- GaInS₂ (space group R3m), two-dimensional crystal, 2 layers: PBEsol+D3 (remark: doubtful) ionization potential 6.36 eV
- (010) marcasite-type OsP₂ surface, 14.7 Å film: r2SCAN meta-GGA ionization potential 5.60 eV
- CsKF2 (space group P4/mmm), (110) surface, 8.6 Å film: DFT (PBEsol) ionization potential 5.28 eV
- WSSe (space group Pm), two-dimensional crystal, 1 layer: PBE0@PBE (remark: doubtful) ionization potential 5.64 eV
- BN (space group Fmm2), two-dimensional crystal, 2 layers: rev-vdW-DF2 ionization potential 5.92 eV
- Cs₂O, (112̄0)-oriented film, about 8 Å thick, with Rb for the outermost Cs: HSE06@PBE ionization potential 2.95 eV
- (112̄0) AlGa₂Sb₃ surface (space group P3m1), 4.4 Å film: PW91 ionization potential 4.79 eV
- (112̄0) BiAgPI surface (space group R3m), 4.1 Å film: DFT (PBEsol) ionization potential 4.55 eV
- (112̄0) HgCdSTe surface (space group P3m1), 8.7 Å film: LAK ionization potential 5.68 eV
- (112̄0) AlGa₂In₂P₅ surface (space group R3m), 4.0 Å film: r2SCAN meta-GGA ionization potential 5.84 eV
- (001) rutile MgF₂ surface (space group P4₂/mnm), 4.6 Å film: WC ionization potential 7.58 eV
- (100) GeSi₃ surface (space group Fmm2), 5.8 Å film, hydrogen-capped: DFT (PBE) ionization potential 5.10 eV
- (0001) SnO₂ surface (space group P3₂21), 10.6 Å film: DFT (PBE) ionization potential 7.47 eV [observed: SnO2 (rutile, P42/mnm): ionisation energy 8.5 eV]
- (100) tetragonal ZrO₂ surface, 5.4 Å film: HSE06 hybrid DFT ionization potential 5.91 eV
- (110) chalcopyrite AlCuSe₂ surface (space group I4̄2d), 3.9 Å film: PBE+D3(BJ) ionization potential 5.86 eV
- (110) Sn surface (space group Ia3̄), 5.6 Å film, hydrogen-capped: vdW-DF2 ionization potential 5.00 eV
- LiBO2 (space group I-42d), (110) surface, 4.5 Å film: PBEsol+D3 ionization potential 5.98 eV
- (112̄0) InCuTe₂ surface (space group P3m1), 4.4 Å film: RPBE ionization potential 4.81 eV
- PbSn2Se3 (space group P-3m1), (11-20) surface, 4.2 Å film: r2SCAN meta-GGA ionization potential 4.88 eV
- (010) AlScN₂ surface (space group C2/m), 7.6 Å film: DFT (PBEsol) ionization potential 3.86 eV
- (110) zincblende SiGe surface, 3.9 Å film, hydrogen-capped: vdW-DF-cx ionization potential 5.01 eV
- Li3N (space group P6/mmm), (10-10) surface, 18.8 Å film: r2SCAN meta-GGA (remark: doubtful: the cell may not be fully relaxed) ionization potential 2.78 eV
- SbAsI₆ (space group R3), two-dimensional crystal, 1 layer: PBE+D3(BJ) ionization potential 6.00 eV
- (010) monoclinic HfO₂ surface (space group P2₁/c), 10.3 Å film: HSE06@PBE ionization potential 4.85 eV